DFT results

Crystal & Symmetry & experiment & Functional & Computed minimum direct energy gap [eV] \\
\hline
silica (SiO$_2$) & #5 & SiO2 (P42/mnm): optical gap 8.75 eV (single crystal, 290 K, optical absorption threshold) & PBE+D3(BJ) & 5.649 \\